First-principles data

formula	space group	system	theory	remark	result	measured
RbLi2SrSe4	I4mm	-	PET-OMat-S (machine-learned potential)	-	G<sub>Hill</sub> 15.60 GPa; E<sub>VRH</sub> 40.18 GPa; C<sub>11</sub> 69.01 GPa; C<sub>12</sub> 25.14 GPa; C<sub>13</sub> 15.82 GPa; C<sub>33</sub> 43.05 GPa	-
CdS	No. 186	keeping the CdSe lattice	DFT (PBE)	-	G<sub>Hill</sub> 17.91 GPa; E<sub>VRH</sub> 44.05 GPa; C<sub>11</sub> 52.83 GPa; C<sub>12</sub> 16.98 GPa; C<sub>13</sub> 12.36 GPa	unstrained CdS (P63mc): Young's modulus = 42 GPa; unstrained CdS (hexagonal, P63mc): shear modulus = 15 GPa (293 K, polycrystal average from single-crystal data), C11 = 85.65 GPa (single crystal, 298 K), C13 = 46.2 GPa (single crystal); unstrained CdS (wurtzite, P63mc): C12 = 50.4 GPa
HfTiVN3	P3m1	-	PET-MAD-S 1.6 (machine-learned potential)	-	G<sub>Hill</sub> 144.0 GPa; E<sub>VRH</sub> 360.9 GPa; C<sub>11</sub> 415.8 GPa; C<sub>12</sub> 140.3 GPa; C<sub>13</sub> 166.5 GPa; C<sub>33</sub> 411.9 GPa	-
NiAl<sub>2</sub>	No. 225	-	SevenNet-0 (machine-learned potential)	-	G<sub>Hill</sub> 42.77 GPa; E<sub>VRH</sub> 115.3 GPa; C<sub>11</sub> 189.3 GPa; C<sub>12</sub> 95.39 GPa; C<sub>44</sub> 40.17 GPa; ν<sub>VRH</sub> 0.348	-
Nb	Im-3m	-	GFN1-xTB (tight binding)	-	G<sub>Hill</sub> 35.87 GPa; E<sub>VRH</sub> 95.99 GPa; C<sub>11</sub> 140.7 GPa; C<sub>12</sub> 77.88 GPa; C<sub>44</sub> 39.17 GPa; ν<sub>VRH</sub> 0.338	shear modulus = 39 GPa (bcc), Young's modulus = 103 GPa, C11 = 247 GPa (single crystal, 300 K), C12 = 135 GPa (bcc), C44 = 28.7 GPa (bcc, single crystal, adiabatic), Poisson's ratio = 0.38 (bcc, 293 K)
AlTaO<sub>4</sub>	No. 141	-	DFT (r2SCAN)	-	G<sub>Hill</sub> 102.8 GPa; E<sub>VRH</sub> 273.1 GPa; C<sub>11</sub> 509.0 GPa; C<sub>12</sub> 117.9 GPa; C<sub>13</sub> 169.5 GPa	-
Zn<sub>4</sub>S<sub>2</sub>SeTe	No. 1	P1 ordering, 58% unlike pairs	Stillinger-Weber (force field)	-	G<sub>Hill</sub> 35.18 GPa; E<sub>VRH</sub> 92.77 GPa; frequency of the highest optical mode at Γ in the computed cell 434.8 cm⁻¹; relative energy vs. Cm ordering 5.291 meV atom⁻¹	-
Pd<sub>2</sub>Co<sub>3</sub>	No. 139	-	EAM (force field)	-	G<sub>Hill</sub> 57.79 GPa; E<sub>VRH</sub> 157.2 GPa; C<sub>11</sub> 280.6 GPa; C<sub>12</sub> 122.6 GPa; C<sub>13</sub> 171.1 GPa; C<sub>33</sub> 202.2 GPa	-
TaNbN<sub>2</sub>	No. 44	-	SevenNet-0+D3(BJ) (machine-learned potential)	-	G<sub>Hill</sub> 155.9 GPa; E<sub>VRH</sub> 405.7 GPa; ν<sub>VRH</sub> 0.301; polycrystalline longitudinal sound velocity 6.872 km s⁻¹; v<sub>t</sub> (polycrystal) 3.665 km s⁻¹; Debye characteristic temperature from elastic data 551.5 K	-
Cs2CdPbI6	Fm-3m, No. 225	-	PET-MAD-S 1.6 (machine-learned potential)	-	G<sub>Hill</sub> 7.59 GPa; E<sub>VRH</sub> 19.97 GPa; C<sub>11</sub> 32.71 GPa; C<sub>12</sub> 10.71 GPa; C<sub>44</sub> 5.90 GPa; ν<sub>VRH</sub> 0.316	-
HgZn5S6	Pm	-	Stillinger-Weber (force field)	-	G<sub>Hill</sub> 25.85 GPa; E<sub>VRH</sub> 70.26 GPa; ν<sub>VRH</sub> 0.359; polycrystalline longitudinal sound velocity 4.940 km s⁻¹; v<sub>t</sub> (polycrystal) 2.317 km s⁻¹; Debye characteristic temperature from elastic data 282.9 K	-
MgCd<sub>2</sub>ZnO<sub>4</sub>	No. 160	-	CHGNet 0.3.0 (machine-learned potential)	-	G<sub>Hill</sub> 24.50 GPa; E<sub>VRH</sub> 67.69 GPa; C<sub>11</sub> 133.0 GPa; C<sub>12</sub> 69.54 GPa; C<sub>13</sub> 70.41 GPa; C<sub>33</sub> 175.9 GPa	-
TiGeO4	Cmmm	on the lattice of SnGeO4	DFT (PBEsol)	-	G<sub>Hill</sub> 106.7 GPa; E<sub>VRH</sub> 261.4 GPa	-
MgCo<sub>3</sub>O<sub>4</sub>	No. 6	-	SevenNet-l3i5 (machine-learned potential)	-	G<sub>Hill</sub> 34.63 GPa; E<sub>VRH</sub> 94.36 GPa	-
LiAgIn<sub>2</sub>S<sub>4</sub>	No. 82	keeping the LiAgIn<sub>2</sub>Se<sub>4</sub> lattice	DFT (PBEsol)	-	G<sub>Hill</sub> 17.07 GPa; E<sub>VRH</sub> 41.52 GPa; C<sub>11</sub> 37.71 GPa; C<sub>12</sub> 15.12 GPa; C<sub>13</sub> 17.89 GPa	-
TaNbP2	P-6	-	PET-OMat-S (machine-learned potential)	-	G<sub>Hill</sub> 27.33 GPa; E<sub>VRH</sub> 77.01 GPa; C<sub>11</sub> 162.5 GPa; C<sub>12</sub> 146.8 GPa; C<sub>13</sub> 110.8 GPa; C<sub>33</sub> 203.8 GPa	-
rock salt ZnS	No. 225	-	DFT (PBEsol)	-	G<sub>Hill</sub> 51.17 GPa; E<sub>VRH</sub> 131.2 GPa; C<sub>11</sub> 162.7 GPa; C<sub>12</sub> 68.87 GPa; C<sub>44</sub> 54.20 GPa	ZnS (phase not stated): Young's modulus = 75 GPa (CVD material); ZnS (sphalerite, F-43m): shear modulus = 32.3 GPa (isotropic polycrystal average)
Sn<sub>3</sub>Si<sub>5</sub>C<sub>4</sub>Ge<sub>4</sub>	No. 156	-	PET-OMAD-S (machine-learned potential)	-	G<sub>Hill</sub> 47.13 GPa; E<sub>VRH</sub> 121.6 GPa; C<sub>11</sub> 145.7 GPa; C<sub>12</sub> 60.46 GPa; C<sub>13</sub> 64.25 GPa; C<sub>33</sub> 214.0 GPa	-
SnS<sub>2</sub>	No. 122	-	PBE+D3(BJ)	-	G<sub>Hill</sub> 12.20 GPa; E<sub>VRH</sub> 30.46 GPa; total-energy difference E − E_Fd-3m 113.9 meV atom⁻¹	-
Mg<sub>3</sub>S<sub>2</sub>Se	No. 119	-	PET-OMat-S (machine-learned potential)	-	G<sub>Hill</sub> 17.44 GPa; E<sub>VRH</sub> 46.92 GPa; C<sub>11</sub> 79.42 GPa; C<sub>12</sub> 28.36 GPa; C<sub>13</sub> 43.81 GPa; C<sub>33</sub> 63.19 GPa	-
antifluorite Mg2Sn	Fm-3m	-	WC	-	G<sub>Hill</sub> 28.55 GPa; E<sub>VRH</sub> 70.50 GPa; C<sub>11</sub> 77.15 GPa; C<sub>12</sub> 27.80 GPa; C<sub>44</sub> 31.48 GPa; ν<sub>VRH</sub> 0.234	shear modulus = 34.2 GPa (single crystal, isotropic average of measured single-crystal elastic constants), C11 = 82.4 GPa, C12 = 20.8 GPa, C44 = 36.6 GPa (300 K)
GaP	No. 216	keeping the InP lattice	DFT (PBE)	doubtful	G<sub>Hill</sub> 32.80 GPa; E<sub>VRH</sub> 65.54 GPa; C<sub>11</sub> 61.73 GPa; C<sub>12</sub> 1.86 GPa; C<sub>44</sub> 34.86 GPa; ν<sub>VRH</sub> -0.001	unstrained GaP (zincblende, F-43m): shear modulus = 58 GPa (isotropic polycrystal average), Young's modulus = 142.9 GPa (isotropic polycrystal average), Poisson's ratio = 0.307
gamma-Ge3N4	Fd-3m	-	PET-MAD-S 1.6+D3(BJ) (machine-learned potential)	-	G<sub>Hill</sub> 173.4 GPa; E<sub>VRH</sub> 419.6 GPa; C<sub>11</sub> 390.5 GPa; C<sub>12</sub> 166.6 GPa; C<sub>44</sub> 232.4 GPa; ν<sub>VRH</sub> 0.210	shear modulus = 188 GPa (laser ultrasonics)
Pt4PdNi3Si8	Pm	-	MACE-MPA-0 (machine-learned potential)	-	G<sub>Hill</sub> 70.45 GPa; E<sub>VRH</sub> 184.8 GPa	-